Computed values

tetragonal CdZnGe2As4 (#82) | r2SCAN meta-GGA | shear modulus: 37 GPa | Young's modulus of elasticity: 93 GPa
Mg3HgSe4 (P-43m) | DD-r2SCANH with spin-orbit coupling | theoretical band gap: 2.76 eV
hexagonal Sc6As5Te (#194) | r2SCAN meta-GGA | V/N: 21.3 A^3/atom
orthorhombic ScZr3N4(100) surface (#65) | r2SCAN meta-GGA | γ_surf: 1.55 J m-2
cubic KNa2Sb(100) surface (#225) | r2SCAN meta-GGA | γ_surf: 0.44 J m-2
Li4Ta3NbO12 (R3) | Boltzmann equation in r2SCAN | off-diagonal share of the lattice thermal conductivity at 300 K from r2SCAN Boltzmann transport: 13.12 % | κL,max/κL,min (r2SCAN, 300 K): 1.21 | κ_lat along the lowest-conductivity axis (T = 300 K, r²SCAN): 4.28 W/m·K | mean relative phonon linewidth at 300 K (r2SCAN): 2.7 % | BTE-calculated mean phonon thermal conductivity κph at 300 K using the r²SCAN functional: 4.59 W/m·K
orthorhombic La2CuAu2 (#71) | r2SCAN meta-GGA | V/N: 24.4 A^3/atom
monoclinic Na3Mg2SbO6 (#12) | r2SCAN+rVV10 | V/N: 10.9 A^3/atom
Lu2Hf2O7 (C2/m), temperature: 300 | HSE06 hybrid DFT | c-axis lattice thermal conductivity at 300 K from the Boltzmann transport equation with HSE06: 5.33 W/m·K
Y2Al2Sn3 (C2/m) | r2SCAN meta-GGA | V/N: 24.9 A^3/atom
tetragonal SiSe2 (#122) | r2SCAN meta-GGA | incompressibility: 24 GPa
orthorhombic CdGaON (#29) | r2SCAN+rVV10 | V/N: 13.3 A^3/atom
trigonal Sc2HfN3 (#164) | Ziman's formula (on r2SCAN's electron-phonon coupling, with PBEsol's spin-orbit correction) | temperature coefficient of the phonon-limited resistivity at 300 K (r2SCAN, with any spin-orbit correction): 0.491 % per K
tetragonal Rb2CdGeTe4 (#121) | r2SCAN+rVV10 with the gap of HSE06, with independent particles | largest principal value of the long-wavelength refractive index n∞: 2.77 | WDD single-effective-oscillator energy Eo: 4.2 eV
B2 MgO | r2SCAN meta-GGA | crystallographic density Dx: 3.71 g/cm^3 | energy relative to competing phases: 810 meV per atom | atomization energy per atom: 4.44 eV per atom [measured: MgO (Fm-3m): cohesive energy = 238.9 kcal/mol (enthalpy of atomisation at 298 K); MgO (periclase, Fm-3m): density = 3.58 g/cm³ (298 K)]
orthorhombic Fe5Co(010) surface (#65) | r2SCAN meta-GGA | γ_surf: 2.60 J m-2
trigonal CaAg2S2 (#164) | r2SCAN+rVV10 | crystallographic density Dx: 5.21 g/cm^3 | energy relative to competing phases: 20 meV per atom | atomization energy per atom: 3.98 eV per atom
TiV3C4 (I4/mmm) | r2SCAN meta-GGA | incompressibility: 306 GPa
triclinic Ba5Mo2N7 (#2), start: r²SCAN | GW (G0W0 from r2SCAN) | theoretical band gap: 1.78 eV
hexagonal Ti2TaAlC2 (#194) | isotropic Eliashberg theory in r2SCAN | Tc (isotropic Migdal–Eliashberg): 0.0 K
Pt6Si5 (P21/m) | r2SCAN, from the optical spectrum | free-carrier plasma energy: 3.10 eV
MgCdZn2S4 (I-42m) | PBEsol, with HSE06's band energies | weighted electron mobility μ(m*_DOS/me)^(3/2): 33 cm²/Vs | electron mobility along the c axis of a tetragonal, trigonal or hexagonal crystal: 320 cm²/Vs
La2Pd15Ag2 (R-3m) | GGA-PBEsol | phonon-limited electrical resistivity at 300 K in the lowest-resistivity direction: 57.36 μΩ cm | resistivity anisotropy ρ_max/ρ_min: 1.32 | phonon contribution to the electrical resistivity at 77 K (Ziman formula): 12.64 μΩ cm | phonon-limited (1/ρ)(dρ/dT) at T = 300 K: 0.347 % per K | electron momentum relaxation time at 300 K (Drude model): 8.9 fs | plasma frequency (PBEsol): 2.97 eV
orthorhombic La2PdSe3 (#62) | r2SCAN+rVV10 | crystallographic density Dx: 6.94 g/cm^3 | energy relative to competing phases: 46 meV per atom | atomization energy per atom: 5.42 eV per atom
orthorhombic NbWMo(010) surface (#42) | r2SCAN meta-GGA | workfunction: 4.61 eV
trigonal SbTeCl (#156) | HSE06 hybrid DFT | theoretical smallest direct band-gap energy Eg,dir: 1.66 eV | theoretical SOC-corrected band gap: 1.34 eV
α-Bi2O2(SeO3) (Aem2) | r2SCAN+rVV10 | crystallographic density Dx: 7.61 g/cm^3 | energy relative to competing phases: -52 meV per atom | atomization energy per atom: 4.01 eV per atom
orthorhombic AgCu2PS4(010) surface (#31) | r2SCAN+rVV10 | γ_surf: 0.36 J m-2
cubic SrPtSi(520) surface (#198) | r2SCAN meta-GGA | workfunction: 3.50 eV
cubic Ti2N (#227) | r2SCAN meta-GGA | V/N: 12.3 A^3/atom [measured: Ti2N (I41/amd): volume = 12.58 Å³/atom (diffraction)]
MgHgS2 (P-4m2) | strained cells' stresses (r2SCAN) | longitudinal elastic constant cl (input to AMSET): 82 GPa
hexagonal Pd3Pb2Sb (#194), spin-orbit: if heavy | Ziman's formula (on r2SCAN's electron-phonon coupling, with PBEsol's spin-orbit correction) | phonon-limited (1/ρ)(dρ/dT) at T = 300 K: 0.342 % per K